Within r²SCAN, monoclinic ordered Hg$_3$SnSe$_{3.5}$Te$_{0.5}$ [Pm] (with the lattice vectors of Pb$_6$Sn$_2$Se$_7$Te) (remark: doubtful: so small a gap may close between the k-points) is found to have a calculated energy gap of 0.02 eV.
Within rev-vdW-DF2, NbW2ReS8 [Pmm2] (+1.6% uniaxial strain along [001]) (remark: doubtful) is found to have an electron band mass of 0.67 m₀.
cubic Ba$_2$SbTaO$_6$ [Fm$\bar{3}$m] was studied in WC, where its calculated lowest direct bandgap equals 1.619 eV.
As measured, AgMg (Pm-3m) has a density of 6.042 g/cm³ (single crystal, 298 K) and a = 3.28 Å (diffraction). Within GGA-PBE, B2 AgMg [Pm-3m] is found to have a mass density of 5.924 g/cm³, a mean nearest-neighbour (NN) spacing of 2.887 Å, a unit-cell edge length a of 3.334 Å and an average nearest-neighbor distance at the 8-coordinate Mg site of 2.887 Å.
Within vdW-DF-cx, cubic W$_2$RbO$_6$ [Fm$\bar{3}$m] is found to have an electronic DOS in a window of about ±0.2 eV centered on the Fermi energy of 0.147 states/eV per atom.
Within PET-MAD-S 1.6 (machine-learned potential), orthorhombic In$_3$BiPAs$_3$ [Amm2] (remark: without LO-TO splitting) is found to have a highest phonon wavenumber at q = 0 (without LO–TO splitting) of 273 cm⁻¹.
Within RPBE, epsilon-tantalum(III) nitride [P$\bar{6}$2m] (under uniaxial strain of +1.6% in the [0001] direction) is found to have an electronic DOS in a window of about ±0.2 eV centered on the Fermi energy of 0.095 states/eV per atom.
CaCu5-type YCu5 [P6/mmm] was studied in RPBE, where its electronic DOS in a window of about ±0.2 eV centered on the Fermi energy equals 0.559 states/eV per atom.
cubic InAgRb$_2$Br$_6$ [Fm$\bar{3}$m] was studied in GGA-PBEsol, where its V/N equals 32.0 Å^3/atom.
monoclinic H$_2$CdSnO$_4$ [Pm] was studied in GGA-PBEsol, where its average nearest-neighbor distance at the 6-coordinate Sn site equals 2.098 Å.
tetragonal Nb$_2$SiN [P4/mmm] was studied in PET-OMAD-S (machine-learned potential), where its B$_0$ equals 199 GPa.
tetragonal ordered In$_{0.75}$Al$_{0.25}$P [I$\bar{4}$2m] was studied in RPBE, where its V/N equals 25.7 Å^3/atom.